Cs2TiGe3O9 (P63/m): calculated and measured properties

Lattice constant c
- measured: 10.36 Å (diffraction)
- calculated, GGA-PBE: 10.55 Å

Volume
- measured: 15.46 Å³/atom (diffraction)
- calculated, PET-MAD-S 1.6 (machine-learned potential): 15.71 Å³/atom
- calculated, r2SCAN+rVV10: 15.42 Å³/atom
- calculated, r²SCAN: 15.68 Å³/atom
- calculated, HSE06: 15.75 Å³/atom
- calculated, r2SCANh: 15.56 Å³/atom
- calculated, GGA-PBE: 16.31 Å³/atom

Lattice constant a
- measured: 7.191 Å (diffraction)
- calculated, GGA-PBE: 7.318 Å